Simulation summary

Task: estimate the PBEsol result for ZnAl2SeTe3 [P1] (-2.25% uniaxial strain along [001]).
Answer: computed E_g (direct) 1.610 eV

Q: What does PBEsol give for Ba3Sr3As4P2 [P-62m]?
A: The computed E_g (direct) is 0.582 eV.

Task: estimate the HISS+SOC result for chalcopyrite copper gallium sulfide [I-42d].
Answer: computed E_g (direct) 2.876 eV
In experiments on it, the band gap is 2.4 eV (chalcopyrite).

Task: estimate the HSE06 result for SrCdS2O8 [P-3m1].
Answer: computed E_g (direct) 6.099 eV

Task: estimate the LDA result for InB4NP4 [R3m] (on the lattice of InB4NAs4).
Answer: computed E_g (direct) 0.560 eV

Q: What does HSE03 give for Al3As2Sb [Cmc2_1] (on the lattice of Ga3As2Sb)?
A: The computed E_g (direct) is 1.752 eV.

Task: estimate the BLYP result for CdZrPbO5 [P-1].
Answer: computed E_g (direct) 1.413 eV

Q: What does revPBE0 give for Cd2HgZn3S6 [P3m1]?
A: The computed E_g (direct) is 2.651 eV.